Compound & Space group & Case & Functional & Remark & Result & experiment \\
\hline
Sr2SnO4 & Cmce & -2% biaxial strain in the (100) plane & MACE-MPA-0+D3(BJ) (machine-learned potential) & - & volume 14.7 Å³/atom & - \\
In$_{4}$AsPSb$_{2}$ & Cm & - & PBEsol & - & shear modulus (Hill average) 23.87 GPa; Young's modulus (Hill average) 61.86 GPa; highest zone-centre vibration of the computed cell 299.2 cm⁻¹; energy of mixing from In2AsSb and In2PSb in the Cm structure 1.478 meV/atom; Poisson's ratio (Hill average) 0.295; Vickers hardness (empirical estimate) 3.605 GPa & - \\
Nb$_{2}$TeSe$_{3}$ & P3m1 & - & BEEF-vdW & - & density of states within about 0.2 eV of the Fermi level 0.998 states/eV per atom & - \\
Ni2SiO4 & Fd-3m & +3% biaxial strain in the (111) plane, other dimensions held & r2SCAN & - & lowest optical phonon at the zone centre (negative if imaginary) 147.0 cm⁻¹ & - \\
Cu$_{2}$GaBTe$_{4}$ & I$\bar{4}$ & - & PBEsol+D3(BJ) & - & mean electron mass 0.36 m_e & - \\
KLiTlSb & R3m & - & AM05 & doubtful: the gap is so narrow that the bands may be inverted & hole mass (harmonic mean over directions) 0.413 m_e & - \\
TiPtS$_{3}$Se & P3m1 & +1.6% isotropic strain within the (0001) plane & r²SCAN+D3(BJ) & - & energy relative to the unstrained cell 5.559 meV/atom; mean in-plane stress, positive in tension 2.743 GPa & - \\
Sc2O2Se & P-3m1 & -3% uniaxial strain along [0001], other dimensions held & r2SCAN & - & calculated smallest direct gap 2.605 eV & - \\
K$_{3}$Nb$_{2}$BiO$_{9}$ & P$\bar{3}$m1 & - & PBEsol & - & mean electron mass 0.37 m_e & - \\
iron distannide (FeSn$_{2}$) & Fmmm & - & PBEsol & - & lattice constant a 5.248 Å; lattice constant b 9.097 Å; lattice constant c 9.115 Å; density 8.952 g/cm³; mean distance to the nearest neighbour 2.705 Å & - \\
Si$_{4}$CGe$_{3}$ & Amm2 & under 3 GPa & SevenNet-0 (machine-learned potential) & - & volume 18.0 Å³/atom & - \\
Ca$_{2}$PtGaN & P4/mmm & - & PBEsol & - & lowest optical phonon at the zone centre (negative if imaginary) 30.32 cm⁻¹ & - \\
In$_{2}$GaAlP$_{3}$Sb & Cm & -2% isotropic strain within the (001) plane & HSE06 & - & volume 24.5 Å³/atom & - \\
ZrAgCu$_{4}$ & F$\bar{4}$3m & - & EAM (force field) & - & volume 13.8 Å³/atom & - \\
B$_{4}$P$_{2}$AsSb & P$\bar{4}$m2 & - & MS0 & - & volume 13.6 Å³/atom & - \\
Zn$_{8}$SeTe$_{7}$ & P$\bar{4}$2m & - & PET-MAD-S 1.6 (machine-learned potential) & - & energy of formation -0.62 eV/atom & - \\
Al$_{3}$GaSnSb$_{2}$Te & Cm & - & HSE06 & - & calculated band gap 1.31 eV & - \\
TiSnS$_{2}$Te$_{2}$ & P3m1 & in the ZrSnS$_{2}$Te$_{2}$ lattice & rVV10 & - & density of states within about 0.2 eV of the Fermi level 0.330 states/eV per atom & - \\
LiLa$_{2}$TaS$_{4}$O$_{2}$ & P1 & - & PBEsol & - & transverse speed of sound in a polycrystal 2.205 km/s; elastic Debye temperature 273.5 K & - \\
Cs$_{4}$I$_{3}$F & Pm$\bar{3}$m & - & PBEsol & doubtful: the cell and its end members may not have kept one structure & energy of mixing from CsF and CsI in the Fm-3m structure 130.6 meV/atom & - \\
YZrP$_{2}$ & P4/mmm & - & r²SCAN+D3(BJ) & - & density of states within about 0.2 eV of the Fermi level 0.323 states/eV per atom; mean Fermi velocity 7.545 10⁵ m/s; Drude plasma energy (mean over directions) 5.225 eV; Drude plasma energy (in the basal plane) 5.105 eV; Drude plasma energy (along c) 5.456 eV; resistivity times mean free path, ρλ (mean over directions) 14.76 10⁻¹⁶ Ω m² & - \\
Al$_{2}$AsSb & C222 & - & PET-OMat-S (machine-learned potential) & - & bulk modulus 57 GPa & - \\
Ti4PtLi & P4/mmm & - & PBEsol & - & elastic constant C33 70.21 GPa; elastic constant C44 64.86 GPa; Poisson's ratio (Hill average) 0.272; longitudinal speed of sound in a polycrystal 4.387 km/s; transverse speed of sound in a polycrystal 2.456 km/s; elastic Debye temperature 321.0 K & - \\
Lu$_{3}$GaC & Pm$\bar{3}$m & - & PBEsol & - & energy of formation -0.55 eV/atom & - \\
Cu2ZnSiSe2Te2 & C2 & - & r2SCAN & - & mean electron mass 0.11 m_e & - \\
zinc-blende magnesium telluride & - & +2.4% biaxial strain parallel to (001), zero out-of-plane strain & PBEsol & - & energy relative to the unstrained cell 8.831 meV/atom; mean in-plane stress, positive in tension 1.685 GPa & - \\
MgZrN$_{2}$ & R$\bar{3}$m & +2% isotropic strain within the (0001) plane & PBEsol & - & volume 11.7 Å³/atom & - \\
PbGeO$_{4}$ & I4$_{1}$md & in the SnGeO$_{4}$ lattice & SCAN+rVV10 & - & calculated band gap 1.08 eV & - \\
LaBiFeAlO$_{6}$ & R3 & - & WC & not the ground state & net moment 0.50 μB/atom & - \\
NbRuFe$_{4}$ & F$\bar{4}$3m & - & PBEsol & - & density of states within about 0.2 eV of the Fermi level 1.312 states/eV per atom; spin polarisation near the Fermi level -3.14 %; shear modulus (Hill average) 122.5 GPa; Young's modulus (Hill average) 312.1 GPa; elastic constant C11 362.1 GPa; elastic constant C12 163.8 GPa & - \\
BaTiO3 & R-3 & - & SOGGA & without LO-TO splitting & top optical phonon 683 cm-1 & BaTiO3 (P4mm): highest zone-centre phonon = 515 cm⁻¹ (single crystal, Raman) \\
HfAuIn & Cmcm & - & r2SCAN & - & calculated band gap 0.00 eV & - \\